ordered Zr0.75Ti0.25CoSb in No. 215 by GGA-PBEsol → computed band gap 1.01 eV
KNi2Se2(101) slab in No. 139, t_film = 7.4 Å by GGA-PBEsol → computed band gap 0.00 eV [experiment: bulk KNi2Se2 (I4/mmm): band gap = 0 eV (metallic, no gap)]
Li2CuGe(110) slab in No. 216, t_film = 8.5 Å by WC → computed band gap 0.00 eV
rock-salt quicklime in No. 225 by HSE06@PBE → computed band gap 5.62 eV [experiment: band gap = 6.9 eV (rocksalt)]
HfNCl in Pmmn, sheet, 2 layers by r²SCAN+rVV10 → computed band gap 2.58 eV [experiment: bulk HfNCl (β, R-3m): band gap = 3.5 eV (indirect, approximate)]
InAlO3 in No. 161 by PBE0 → computed band gap 5.02 eV
AlN in Fm-3m by DFT-LDA → computed band gap 4.44 eV [experiment: AlN (P63mc): band gap = 6.3 eV (direct)]
LaYTa2O8 in No. 5 by HSE06@PBE → computed band gap 5.86 eV
cesium peroxide (CsO) in No. 71, (010) face, t_film = 6.4 Å by GGA-PBEsol → computed band gap 1.23 eV
As2Se2S, sheet by HSEsol → computed band gap 2.71 eV
titanium (Ti), (10-10)-oriented slab, thickness ~13 Å, Al replacing the outermost Ti atoms by DFT-LDA → computed band gap 0.00 eV
AsSbCl3I3 in No. 143 by r²SCAN+rVV10 → computed band gap 2.86 eV
NiAs-type IrSn in P63/mmc, (10-10) surface, 6.9 Å film by r²SCAN → computed band gap 0.00 eV
GeBiSbS4 in R3m by rVV10 (remark: doubtful) → computed band gap 0.62 eV
Co3Ge2(11-20) slab in No. 187, t_film = 3.9 Å by GGA-PBEsol → computed band gap 0.00 eV
thortveitite-type scandium disilicate(110) slab, t_film = 5.1 Å by GGA-PBEsol → computed band gap 3.69 eV